BLYP gives the Ba-In-Sn compound Ba2In7Sn [P-4m2] ([110] axis strained uniaxially by -1%) a computed band gap of 0.00 eV. SevenNet-l3i5 (machine-learned potential) gives the Ti-Ni compound TiNi5 [F-43m] a formation energy of -0.28 eV per atom. DFT-HSE06 predicts that SrPbH2O2ClBr [P3m1] (uniaxial [11-20] strain of +1.6%, laterally clamped) has a computed band gap of 4.10 eV. DFT-r2SCAN gives Ta2SnO6 [C2/c] (at 5 GPa) a volume of 12.5 Å³ per atom. Experimentally, Ta2SnO6 (Cc) at ambient pressure has a volume of 12.85 Å³/atom (diffraction).